{"formula": "F6 Rb2 Zn1", "sg": "Fm-3m", "xc": "PBEsol", "remark": "without LO-TO splitting", "highest zone-center phonon [cm⁻¹]": 482}
{"formula": "stannite Cu2HgGeS4", "xc": "HSE12s+SOC", "volume [Å³ per atom]": 20, "experimental value": "volume = 19.84 Å³/atom (diffraction)"}
{"formula": "Cu1 Mg1 Zn2", "sg": "P4/mmm", "xc": "LDA", "density of states within about 0.2 eV of the Fermi level [states/eV per atom]": 0.231, "mean Fermi velocity [10⁵ m/s]": 11.70}
{"formula": "Hf2Nb7", "sg": "C2/m", "xc": "r2SCAN", "mean distance from Hf to its 8 nearest neighbours [Å]": 2.950}
{"formula": "orthorhombic AgCNS", "case": "-2% biaxial strain parallel to (001)", "xc": "MACE-MPA-0+D3(BJ) (machine-learned potential)", "volume [Å³ per atom]": 20, "experimental value": "unstrained AgCNS (Pnnm): volume = 20.16 Å³/atom (diffraction)"}
{"formula": "Ag2 Au4 La5 Y1", "sg": "I4mm", "xc": "r²SCAN+SOC", "formation energy [eV per atom]": -0.7}
{"formula": "SrCuBiF", "sg": "P4/nmm", "xc": "MS-PBEl", "volume [Å³ per atom]": 22}
{"formula": "In4NP2As", "sg": "Amm2", "xc": "HSE06", "remark": "doubtful: it includes the strain energy of another functional's geometry", "formation energy [eV per atom]": -0.1}
{"formula": "Hf1 N3 Nb1 Zr1", "sg": "P3m1", "case": "-2.25% biaxial strain parallel to (0001)", "xc": "HSE03", "lowest optical phonon at the zone centre (negative if imaginary) [cm⁻¹]": 126.0}
{"formula": "Al1 B2 Ru2", "sg": "P4/mbm", "xc": "r2SCAN", "density [g/cm³]": 8.148, "mean distance to the nearest neighbour [Å]": 2.187, "lattice constant a [Å]": 6.033, "lattice constant c [Å]": 2.808, "mean distance from the Al site to its 14 nearest neighbours [Å]": 2.604}
{"formula": "Cl2 H1 K3", "sg": "P-3m1", "case": "-1.5% axial strain in the [11-20] direction", "xc": "r2SCAN", "volume [Å³ per atom]": 28}
{"formula": "chalcopyrite silver indium disulfide", "sg": "I-42d", "case": "-1% axial strain in the [100] direction", "xc": "HSE06", "lattice constant c [Å]": 11.40, "density [g/cm³]": 4.805, "mean distance to the nearest neighbour [Å]": 2.501, "shortest distance from S to its first shell of neighbours [Å]": 2.475, "longest distance from S to its first shell of neighbours [Å]": 2.579, "mean transverse strain [%]": 0.415, "experimental value": "unstrained AgInS2 (chalcopyrite, I-42d): a = 5.828, c = 11.19 Å (298 K, low-temperature form), density = 5 g/cm³ (low-temperature form)"}